Calculated properties

Compound, Space group, Case, Method, Remark, Result, experiment
beta-gallium selenide, P6₃/mmc, -, GW (G0W0@PBE), -, calculated E_gap 1.57 eV, band gap = 2.0 eV
cubic germanium selenide, -, -, DFT (LDA), -, mean atomic volume 21.0 Å^3/atom, GeSe (Pnma): volume = 22.57 Å³/atom (diffraction)
arsenic tritelluride, -, free-standing 2D crystal, LDA+SOC, -, ionisation energy 4.91 eV, -
barium strontium titanium oxide (Ba₂SrTi₃O₉), Pm, -, rigid-ion Morse (force field), doubtful, bulk elastic modulus 164 GPa, -
TaNbC2, R-3m, at 5 GPa, PET-OMat-S (machine-learned potential), -, enthalpy difference with respect to the P6̄m2 structure -234.4 meV atom⁻¹, -
TiF₂Br₂, Cmmm, -, PBE+D3(BJ), -, unit cell dimension a 3.906 Å; b-axis length 16.15 Å; unit cell dimension c 3.902 Å; mass density 3.314 g/cm3; mean nearest-neighbour distance 2.132 Å, -
PbCaHfZrO₆, F4̄3m, -, DFT-r2SCAN, -, me* 0.39 m₀, -
NiAs-type chromium antimonide, -, "(101̄0) biaxial strain, ε = +3.6%", DFT-PBEsol, -, "density of states N(E) averaged over approximately EF ± 0.2 eV 0.574 states/eV per atom; Fermi-surface average of vF 4.586 10⁵ m/s; spin polarisation near the Fermi level 29.52 %; highest spin moment of any atom 2.789 μB; E(ε) − E(0) 20.12 meV atom⁻¹; average in-plane normal stress (+ tensile, − compressive) 4.590 GPa", "unstrained CrSb (P63/mmc): ordered moment = 2.5 μB (for Cr, 5 K, neutron powder diffraction)"
Cd₂MnSiO₆, Fm3̄m, -, DFT-PBEsol, not the ground state; doubtful, hole conductivity effective mass (directional harmonic mean) 1.982 m₀, -
magnesium germanium nitride, P3m1, "biaxially strained by +1% in the (0001) plane, cell otherwise fixed", DFT-PBEsol, -, "E(ε) − E(0) 2.397 meV atom⁻¹; average in-plane normal stress (+ tensile, − compressive) 3.323 GPa", -
La4310, I4/mmm, -, DFT-PBEsol, -, mean atomic volume 11.6 Å^3/atom, La4Ni3O10 (Cmce): volume = 12.16 Å³/atom (diffraction)
Mn₂FeNi₃ intermetallic, Pmmm, -, RPBE, -, magnetization M 1.95 μB/atom, -
ordered In₀.₅Ga₀.₅As, P3m1, at 4 GPa, DFT-PBE, -, unit cell dimension a 4.118 Å; unit cell dimension c 6.818 Å; mass density 5.544 g/cm3; mean nearest-neighbour distance 2.494 Å; mean bond length between the In site and its 4 nearest neighbours 2.584 Å, -
Zr₂W intermetallic, Cmmm, -, DFT-PBEsol, -, E_form 0.15 eV per atom, -
NbAsP, Cm, uniaxially strained by -1.5% along [010], SevenNet-0 (machine-learned potential), -, E(ε) − E(0) 0.900 meV atom⁻¹; applied uniaxial stress (σ > 0 for tension) -1.078 GPa, -
HfZrN2, P4/mmm, -2% uniaxial strain along [100], DFT-r2SCAN, -, min. optical phonon freq. at Γ (imag. as negative) 176.1 cm-1, -